Calculated properties

trigonal TiO2 in P3121 / rigid-ion Morse (force field) / V/N 19.2 Å³/atom; vs measured: TiO2 (P42/mnm): volume = 10.41 Å³/atom (diffraction)
tetragonal CsTl3Sn2Cl12 in P-4m2 / PBEsol / V/N 27.7 Å³/atom
Se2S in C2 / PBE+D3(BJ) / V/N 23.9 Å³/atom
Sc2AsPO8 in I-4m2 / SevenNet-0+D3(BJ) (machine-learned potential) / V/N 11.2 Å³/atom
trigonal Pb3C2Ge in P3m1 / PET-MAD-S 1.6 (machine-learned potential) / V/N 23.0 Å³/atom
rhombohedral NaAgTiWO6 in R3 / PBEsol / V/N 11.3 Å³/atom
rhombohedral LaYAl2O6 in R32 / PBE / V/N 10.9 Å³/atom
monoclinic In2SiGeO7 in Cm / PBE / V/N 12.9 Å³/atom
monoclinic ordered Ga0.5Al0.5As0.5Sb0.5 in Cm / LDA / V/N 25.4 Å³/atom
TaNbWSe2S4 in Cm / PBE+D3(BJ) / V/N 19.0 Å³/atom
Cu2Al3 in P-3m1 / PET-OMAD-S (machine-learned potential) / V/N 14.5 Å³/atom
tetragonal AgAu in P4/mmm / PBEsol / V/N 16.8 Å³/atom
trigonal SrInAl2Sb in P3m1 / PET-OMAD-S (machine-learned potential) / V/N 27.4 Å³/atom
Ag3PtAu2 in C2 / PET-OMat-S (machine-learned potential) / V/N 17.3 Å³/atom
cubic AgCd in Pm-3m / PBEsol / V/N 18.2 Å³/atom; vs measured: volume = 18.46 Å³/atom (diffraction)
trigonal ordered Mg0.5Cd0.5Se in P3m1 / MACE-MPA-0 (machine-learned potential) / V/N 28.7 Å³/atom
tetragonal ordered Hf0.5Ti0.5O2 in I-4m2 / PBEsol / V/N 12.6 Å³/atom
rhombohedral ZnSnCTe in R3m / PBEsol / V/N 21.1 Å³/atom
L12 Ti3Al in Pm-3m / PBE / V/N 16.6 Å³/atom; vs measured: Ti3Al (P63/mmc): volume = 16.72 Å³/atom (300 K, diffraction)
Sn3SiGe4 in P3m1 / LDA / V/N 26.5 Å³/atom
monoclinic ordered K4Sb2.5P0.5 in Cm / PET-MAD-S 1.6 (machine-learned potential) / V/N 38.2 Å³/atom
trigonal MgHg2STe2 in P3m1 / r2SCAN / V/N 31.5 Å³/atom
In2BAs3 in Imm2 / PET-OMAD-S (machine-learned potential) / V/N 22.5 Å³/atom
tetragonal GaAl2As3 in I-4m2 / PBEsol / V/N 23.0 Å³/atom
rutile GeO2 in P42/mnm / LDA / V/N 9.4 Å³/atom; vs measured: volume = 9.26 Å³/atom (diffraction)
anatase-type ZrO2 in I41/amd / rigid-ion Morse (force field) / V/N 14.2 Å³/atom; vs measured: ZrO2 (P21/c): volume = 11.88 Å³/atom (diffraction)
monoclinic Be2Zn3SeSTe3 in Pm / PBE / V/N 23.8 Å³/atom
Hf2TiS6 in C2/m / PBE+D3(BJ) / V/N 20.5 Å³/atom
orthorhombic Hf2Zr3C2N3 in Immm / PBEsol / V/N 12.0 Å³/atom
orthorhombic ordered HfTa0.5Nb0.5B4 in Pmmm / SevenNet-0 (machine-learned potential) / V/N 9.6 Å³/atom
monoclinic Ga3As2Sb in C2 / PBEsol / V/N 24.5 Å³/atom
hcp Ag / PET-MAD-S 1.6 (machine-learned potential) / V/N 17.5 Å³/atom; vs measured: volume = 17.81 Å³/atom (diffraction)